Simulation summary

crystal; space group; case; lab value; functional; remark; result
1T-PtSSe; -; two-dimensional structure, thickness of 5 layers; -; DFT (LDA); doubtful; DOS near EF (about ±0.2 eV) 0.175 states/eV per atom
rhombohedral MgGeTi₂O₆; R3, rhombohedral; neutral magnesium self-interstitial (Mgᵢ), cell size N_atoms = 40; -; DFT-r2SCAN; -; "calculated largest Eg near the Fermi energy 1.261 eV; calculated energy gap between occupied and unoccupied states 0.000 eV"
trigonal ordered In₀.₅Ga₀.₅As₀.₅Sb₀.₅; P3m1, trigonal; (112̄0) facet, d_slab = 8.7 Å; -; SevenNet-l3i5 (machine-learned potential); -; surface formation energy 0.40 J m⁻²
WMo3Se2Te6; Pm; -; -; rev-vdW-DF2; -; formation energy from the elements -0.31 eV per atom
YSc2InN4; I-4m2; (100) surface, 11.5 Å film; -; DFT (LDA); -; E_vac − E_CBM 2.88 eV
CoNi2Si6; I4/mmm; (100) surface, 5.7 Å film; -; DFT-r2SCAN; -; E_vac − EF 5.04 eV
CdSnO₃; -; (0001)-oriented film, with a thickness of about 15 Å, orientation given in the ordered crystal's own axes; -; WC; -; IP 6.40 eV
monoclinic ordered Ag₂Se₀.₅Te₀.₅; Pc, monoclinic; -; -; DFT-r2SCAN; -; "lattice parameter a 7.807 Å; cell parameter along the b axis 4.458 Å; length of lattice vector c 8.967 Å; ρ 8.095 g/cm³; nearest-neighbor distance averaged over all atoms 2.760 Å; angle β between the conventional lattice vectors a and c 123.0 deg"
Au2Hg6SO3; Pmm2; -; -; PBE+D3(BJ); -; calculated band-gap energy 0.00 eV
3C-SiC; -; (110) facet, 9.2 Å thick hydrogen-passivated film; -; DFT-PBE; -; E_vac − E_CBM 2.85 eV
HfTaNbC3; Imm2; -; -; PET-OMat-S (machine-learned potential); -; softest optical mode frequency at q = 0 (negative if unstable) 130.8 cm^-1
hexagonal WSiC₂; P6₃mc, hexagonal; -; -; DFT-PBE; -; "lattice parameter a 3.106 Å; length of lattice vector c 11.28 Å; ρ 8.318 g/cm³; nearest-neighbor distance averaged over all atoms 1.943 Å; shortest interatomic distance d_min 1.882 Å"
trigonal InGa₂P₂Sb; P3m1, trigonal; (112̄0) facet, d_slab = 6.1 Å; -; revPBE; -; IP 4.78 eV
orthorhombic HfMoSi; Pnma, orthorhombic; -; -; PET-OMAD-S (machine-learned potential); -; atomic volume 16.2 A^3/atom
tetragonal ordered PbS₀.₅Se₀.₅; P4/mmm, tetragonal; (110) facet, d_slab = 9.0 Å; -; DFT-r2SCAN; doubtful: it includes the strain energy of another functional's geometry; surface formation energy 0.30 J m⁻²
rhombohedral CrBr₃; R3̄, rhombohedral; two-dimensional structure, thickness of 2 layers; -; HSEsol; -; IP 7.51 eV
rhombohedral NiFe; R3̄m, rhombohedral; -; NiFe (P4/mmm): volume = 11.49 Å³/atom (diffraction); EAM (force field); -; atomic volume 10.6 A^3/atom
rhombohedral PdAu; R3̄m, rhombohedral; (101̄0) facet, d_slab = 4.9 Å; -; DFT-PBEsol; -; "nearest-neighbor distance averaged over all atoms 2.687 Å; film thickness measured between the outermost atomic centers 4.693 Å; shortest interatomic distance d_min 2.654 Å"
monoclinic TiSi₂O₆; C2, monoclinic; gallium-on-titanium substitution (Ga_Ti), 1/4 substitution; -; DFT-PBEsol; -; substitution energy 6.18 eV
rhombohedral ordered InAl₀.₅Ga₀.₅O₃; R3, rhombohedral; -; -; DFT (LDA); doubtful; harmonic mean of the directional hole effective masses 1.941 m_e
orthorhombic Mg₂PdAg; Cmmm, orthorhombic; with +1.2% equibiaxial strain applied parallel to (110); -; AM05; -; DOS near EF (about ±0.4 eV) 0.354 states/eV per atom
monoclinic ordered In₀.₄Ga₀.₂Al₀.₄P; Cm, monoclinic; neutral missing indium atom (v_In) (site 2 of 2), 30-atom supercell, elemental reference states; -; PET-OMat-S (machine-learned potential); -; defect formation enthalpy ΔHf 3.68 eV
orthorhombic Sc₂Pt₃Si₂; Pbam, orthorhombic; (010) facet, d_slab = 13.1 Å; -; DFT-PBE; -; DOS near EF (about ±0.2 eV) 0.397 states/eV per atom
alpha-quartz GeO₂; P3₂21, trigonal; (0001) facet, d_slab = 7.7 Å; bulk GeO2 (hexagonal, quartz type, P3121): band gap = 6.6 eV; PBE+D3(BJ); -; calculated band-gap energy 2.62 eV
NiAs-type CrSb; -; (101̄0) facet, d_slab = 3.5 Å; -; DFT-PBE; -; "nearest-neighbor distance averaged over all atoms 2.688 Å; film thickness measured between the outermost atomic centers 2.018 Å; shortest interatomic distance d_min 2.688 Å"
orthorhombic MnPBr; Pca2₁, orthorhombic; -; -; DFT (LDA); not the ground state; "DOS near EF (about ±0.4 eV) 0.828 states/eV per atom; spin polarisation of the electronic states near the Fermi level -82.89 %; maximum spin magnetic moment on a single atom 1.224 Bohr magnetons"
HfO2; Pca21; (100) surface, 5.2 Å film; -; DFT-PBEsol; -; "nearest-neighbor distance averaged over all atoms 2.000 Å; film thickness measured between the outermost atomic centers 4.502 Å"
rhombohedral HfTaC₂; R3̄m, rhombohedral; -; -; r²SCAN+SOC; doubtful: it includes the strain energy of another functional's geometry; formation energy from the elements -0.98 eV per atom
PdNiSi2; Pmn21; (010) surface, 10.7 Å film; -; SevenNet-0 (machine-learned potential); -; surface formation energy 1.14 J m⁻²
YAlO3; R-3c; (11-20) surface, 5.3 Å film; -; optB88-vdW; -; IP 6.50 eV
monoclinic Na₂BiSbO₄; C2, monoclinic; -; -; DFT-r2SCAN; doubtful: it includes the strain energy of another functional's geometry; E_mix (ref. NaBiO₂ and NaSbO₂, both C2/c) -2.349 meV per atom
tetragonal InSn; P4/mmm, tetragonal; (110) facet, d_slab = 7.0 Å; bulk InSn (phase not stated): band gap = 0 eV (a metal, no gap); DFT (LDA); -; calculated band-gap energy 0.00 eV